Computed values

Zn2SiTe4 in #121
functional: HSE06
computed VBM–CBM gap: 1.9 eV

HgUF6 in P42/m
functional: r2SCAN+U
remark: the magnetic order is undecided
maximum local magnetic moment: 1.67 Bohr magnetons
μ_0M_s: 0.20 T
ferromagnetic stabilization energy relative to the lowest competing magnetic order: -0.1 meV per magnetic atom

LiMnPO4·6H2O in #146, compare: mixture
functional: LDA against the same mixture
ΔE_LDA vs. competing-phase mixture: 33 meV atom⁻¹

Mn2CoPd in #225
functional: r2SCAN
maximum local magnetic moment: 3.70 Bohr magnetons
μ_0M_s: 2.01 T
magnitude of the spin polarisation P at the Fermi energy: 2 %
ferromagnetic stabilization energy relative to the lowest competing magnetic order: 87 meV per magnetic atom

LaYGe3 in #51
functional: r2SCAN
formation enthalpy: -0.8 eV atom⁻¹

MoSbSe2 in #156
functional: r2SCAN+rVV10
calculated density: 5.36 g/cm³
decomposition energy (negative if stable): 108 meV atom⁻¹
cohesion energy: 4.01 eV atom⁻¹

AgGaSeS in I212121
functional: PBE
computed minimum direct energy gap: 0.60 eV
experimental value: AgGaSeS (alloy, I-42d): band gap 2.33 eV (nanostructure, UV-vis absorption edge extrapolation)

AgTeI in #76
functional: r2SCAN+rVV10
calculated density: 5.96 g/cm³
decomposition energy (negative if stable): 33 meV atom⁻¹
cohesion energy: 2.53 eV atom⁻¹